Calculated properties

r²SCAN gives KSmSe2 in #166 an ε_elec from r2SCAN of 5.11.

HSE06 gives Ba2WO5 in Pnma a computed Eg^dir of 4.32 eV and a computed E_gap with SO coupling of 4.25 eV. In experiments on it, the band gap is 3.9 eV (powder, UV-vis diffuse reflectance).

r²SCAN predicts that the (110) facet of LaCoNi4 in #65 has a molecular H2S adsorption energy (DFT, r2SCAN) of -1.02 eV.

LDA gives Co2AlSi2 in #164 a mean atomic volume of 11.7 Å³/atom.